DFT results

formula  symmetry  system  method  result  experimental value
LiSr2AgO4  P4/mmm, #123  point defect Ag_Li[0], 32-atom cell  r²SCAN  average outward displacement of the defect's nearest neighbors 0.015 Å; largest atomic shift in the host crystal 0.082 Å  -
Sr2SbBr  R-3m  Sn substituting for Sb, 1 in 7  M05-2X  total spin moment ms of the cell 1 Bohr magnetons; max. atomic spin moment ms 0.334 Bohr magnetons  -
scandium triiodide  -  2D sheet  LDA  electron affinity 4.34 eV  -
AlBAs2  R3m  (11-20) surface, 3.7 Å film  r²SCAN  γ_surf 0.50 J/m²  -
MgVO3  Cmcm  -  PBEsol  volume per atom 13.9 A^3/atom  MgVO3 (Cmmm): volume 13.88 Å³/atom (diffraction)
YCuPb(10-10) surface  P6_3mc, #186  3.9 Å film  r²SCAN  work function Φ 4.05 eV  -
SnGe4CSi2  P1, #1  -  PBEsol  G_VRH 55.33 GPa; VRH Young's modulus 137.1 GPa; highest Gamma-point phonon wavenumber of the calculated cell 714.2 cm-1; ΔH_mix relative to SnGe5Si2 (I-4) and SnC5Si2 (I-4) 67.62 meV per atom; Voigt-Reuss-Hill Poisson ratio ν_VRH 0.239; hardness (Vickers, empirical estimate) 8.355 GPa  -
TiV3Ru2Si4  Amm2, #38  -  r²SCAN  density ρ 6.308 g/cm^3; nearest-neighbor distance averaged over all atoms 2.418 Å; lattice parameter along the a axis 3.620 Å; cell length b 8.588 Å; length of lattice vector c 8.724 Å; average distance between Ti and its 15 nearest neighbours 2.867 Å  -
FeCoNiAl  F-43m, #216  point defect Ni_Fe[0], 32-atom cell  r²SCAN  electronic density of states near the Fermi level (within about 0.4 eV) 0.577 states/eV per atom; spin polarisation of the electronic states near the Fermi level -49.02 %; total spin moment ms of the cell 39.26 Bohr magnetons; max. atomic spin moment ms 3.187 Bohr magnetons  -
Y2Au3Ga4Al  C222, #21  point defect Zr_Y, 1 in 6  r2SCAN+SOC  electronic density of states near the Fermi level (within about 0.4 eV) 0.328 states/eV per atom  -
K3SeO4F  I4/mcm, #140  point defect Cl_F, 1 in 4  PBEsol+D3  substitutional energy 1.69 eV  -
BaAu2O2  I4_1/amd, #141  point defect V_Ba[0], 30-atom cell  HSE06  calculated largest energy gap near the Fermi level 2.388 eV; calculated ε(lowest unoccupied) − ε(highest occupied) 0.061 eV  -